According to PET-OMat-S (machine-learned potential), orthorhombic VW₂Si₆ (space group Immm) has a cell volume per atom of 13.4 A^3/atom. According to r²SCAN, PrPd2Si2 (space group I4/mmm) (remark: not the ground state; doubtful: the cell isn't fully relaxed) has a cell volume per atom of 17.8 A^3/atom. At the GGA-PBEsol level, monoclinic K₅AuCl₄ (space group C2/m) shows a cell volume per atom of 31.5 A^3/atom. At the r²SCAN level, Cs2Al2P2S (space group C2/m) shows a cell volume per atom of 28.0 A^3/atom. According to MACE-MPA-0 (machine-learned potential), orthorhombic Nb₄BC (space group Fdd2) has a cell volume per atom of 14.3 A^3/atom. According to GGA-PBEsol, monoclinic YAl₃O₆ (space group C2/c) has a cell volume per atom of 10.6 A^3/atom. According to PET-MAD-S 1.6 (machine-learned potential), rhombohedral Y₄Zn₃Al (space group R3̄m) has a cell volume per atom of 22.9 A^3/atom. At the rev-vdW-DF2 level, trigonal Ti₆Si₂CF₆ (space group P3̄1m) shows a cell volume per atom of 14.3 A^3/atom. At the HSE level, orthorhombic HfNb₂WSi₂ (space group Fmm2) shows a cell volume per atom of 16.2 A^3/atom. As measured, LiC2HO2 (P-1) has a volume of 9.79 Å³/atom (120 K, diffraction). At the r²SCAN level, triclinic LiC₂HO₂ (space group P1̄) shows a cell volume per atom of 9.7 A^3/atom. At the HISS level, monoclinic Ir₄Al₃Sn₃ (space group P2/m) shows a cell volume per atom of 17.1 A^3/atom. At the r²SCAN level, orthorhombic La₄SbS₃ (space group Pmmm) shows a cell volume per atom of 28.0 A^3/atom. According to MACE-MPA-0 (machine-learned potential), monoclinic In₃Ga₃AsP₅ (space group Pm) has a cell volume per atom of 25.4 A^3/atom. According to HSE, triclinic Sc₄Mo₄B₅C (space group P1) has a cell volume per atom of 13.8 A^3/atom. According to r²SCAN, tetragonal YScInN₃ (space group P4/nmm) has a cell volume per atom of 13.0 A^3/atom. At the MACE-MPA-0 (machine-learned potential) level, WRuNi2 (space group I4/mmm) shows a cell volume per atom of 12.7 A^3/atom.